DFT results

TlLaO3 (Pnma) by hybrid DFT (HSE06) -> calculated direct band gap 1.94 eV, bandgap calculated with spin–orbit coupling (SOC) 1.91 eV
Tl2ScInO4 (P2/m) by hybrid DFT (HSE06) -> calculated direct band gap 2.11 eV, bandgap calculated with spin–orbit coupling (SOC) 1.11 eV, crystallographic density D_x 8.72 g/cm^3, energy above the convex hull of competing phases 132 meV per atom
BiPaO4 (I41/amd) by hybrid DFT (HSE06) -> calculated direct band gap 3.70 eV
KNaAl2Te2S2 (P-1) by hybrid DFT (HSE06) -> calculated direct band gap 3.32 eV, bandgap calculated with spin–orbit coupling (SOC) 3.15 eV
Mg2GaSbN4 (P2/c) by r²SCAN+rVV10 -> calculated direct band gap 2.65 eV
BeIn2S4 (Pc) by hybrid DFT (HSE06) -> calculated direct band gap 2.88 eV
HfW3Cl10 (C2/m) by hybrid DFT (HSE06) -> calculated direct band gap 4.03 eV
Li4Mg3O5 (R-3m) by DFT (r2SCAN) -> calculated direct band gap 5.66 eV
KIn3Cr2V2Cl12 (C2) by hybrid DFT (HSE06) -> calculated direct band gap 2.75 eV, bandgap calculated with spin–orbit coupling (SOC) 2.65 eV
CuMg5O6 (C2/m) by hybrid DFT (HSE06) -> calculated direct band gap 3.67 eV, crystallographic density D_x 4.17 g/cm^3, energy above the convex hull of competing phases 29 meV per atom
Ba3Bi2MgO9 (P6_3/mmc) by hybrid DFT (HSE06) -> calculated direct band gap 2.90 eV
B3 magnesium telluride by HSE06+D3 -> calculated direct band gap 3.52 eV, bandgap calculated with spin–orbit coupling (SOC) 3.20 eV, crystallographic density D_x 3.93 g/cm^3, energy above the convex hull of competing phases 68 meV per atom; vs measured: band gap = 3.6 eV, band gap = 3.5 eV (quoted in the Experimental column of Table 1); MgTe (wurtzite, P63mc): density = 3.85 g/cm³
BiHfTaO6 (Pna2_1) by hybrid DFT (HSE06) -> calculated direct band gap 4.99 eV
Na13Ta3W2Se20 (Cc) by hybrid DFT (HSE06) -> calculated direct band gap 1.78 eV
Na2Al2O(BO3)2 (P-31c) by hybrid DFT (HSE06) -> calculated direct band gap 6.14 eV
BaSi5PN9 (Cm) by hybrid DFT (HSE06) -> calculated direct band gap 5.50 eV, bandgap calculated with spin–orbit coupling (SOC) 5.25 eV
LiScHf4Zr15O39 (P1) by hybrid DFT (HSE06) -> calculated direct band gap 2.15 eV
SrBe3O4 (P-62c) by HSEsol -> calculated direct band gap 5.65 eV, crystallographic density D_x 3.74 g/cm^3, energy above the convex hull of competing phases -6 meV per atom
Sr2Ca3PbS6 (C2/m) by hybrid DFT (HSE06) -> calculated direct band gap 3.64 eV, bandgap calculated with spin–orbit coupling (SOC) 3.31 eV
Al2Te3 (P31) by hybrid DFT (HSE06) -> calculated direct band gap 2.25 eV, crystallographic density D_x 4.48 g/cm^3, energy above the convex hull of competing phases 20 meV per atom; vs measured: Al2Te3 (disordered-vacancy wurtzite type, P63mc): density = 4.54 g/cm³; Al2Te3 (hexagonal, P63mc): band gap = 2.3 eV
HfSnN2 (P-3m1), no spin by hybrid DFT (HSE06) -> calculated direct band gap 1.16 eV, crystallographic density D_x 8.58 g/cm^3
LuScN2 (R-3m) by hybrid DFT (HSE06) -> calculated direct band gap 1.75 eV, bandgap calculated with spin–orbit coupling (SOC) 0.81 eV
Sc2Hf3Co3Cu2Sn2Sb3 (Imm2) by r²SCANh -> calculated direct band gap 0.86 eV, crystallographic density D_x 9.07 g/cm^3
Ca3MgSe4 (Cmmm) by hybrid DFT (HSE06) -> calculated direct band gap 3.11 eV, bandgap calculated with spin–orbit coupling (SOC) 2.97 eV